{"formula": "Hf-Au-Al compound HfAuAl", "sg": "P-6m2", "case": "(11-20) face, d_slab = 8.8 Å", "xc": "r²SCAN", "density of states N(E) averaged over approximately E_F ± 0.2 eV [states/eV per atom]": 0.835}
{"formula": "Sc5ZrIn4", "sg": "P4/mmm", "xc": "TASK", "density of states N(E) averaged over approximately E_F ± 0.4 eV [states/eV per atom]": 0.698}
{"formula": "Cu2InAlTe4", "sg": "I-4", "case": "(100) surface, 12.2 Å film", "xc": "r²SCAN", "E_surf [J/m2]": 0.6}
{"formula": "Ti-Ta-W compound TiTaW4", "sg": "Cmmm", "xc": "EAM (force field)", "mean atomic volume [A^3/atom]": 16}
{"formula": "cobalt platinum nickel silicide (CoPt4Ni3Si8)", "sg": "Pm", "case": "gold dopant on a platinum site (AuPt) (site 1 of 4), substituted fraction x = 1/8", "xc": "r2SCAN+rVV10", "remark": "doubtful: it includes the strain energy of another functional's geometry", "substitution energy [eV]": 2.0}
{"formula": "Ga2In5P3As4", "sg": "Cm", "xc": "r2SCANh", "theoretical largest energy gap near the Fermi level [eV]": 0.756, "theoretical E_gap (HOMO-LUMO) [eV]": 0.756}
{"formula": "manganese cobalt germanide (MnCoGe)", "sg": "Pnma", "case": "(0 0 1) face, d_slab = 3.5 Å", "xc": "HSE", "density of states N(E) averaged over approximately E_F ± 0.2 eV [states/eV per atom]": 0.278, "spin polarisation in the vicinity of the Fermi level [%]": 4.64, "largest local spin magnetic moment μ_spin [μ_B]": 4.028}
{"formula": "triclinic TaBiO4", "case": "cerium dopant on a tantalum site (CeTa) (site 1 of 2), substituted fraction x = 1/4", "xc": "HSE", "theoretical largest energy gap near the Fermi level [eV]": 2.245, "theoretical E_gap (HOMO-LUMO) [eV]": 0.567, "total magnetic moment per cell [μ_B]": 1, "largest local spin magnetic moment μ_spin [μ_B]": 0.221, "experimental value": "undoped TaBiO4 (P-1): band gap = 2.77 eV (powder, UV-visible diffuse reflectance)"}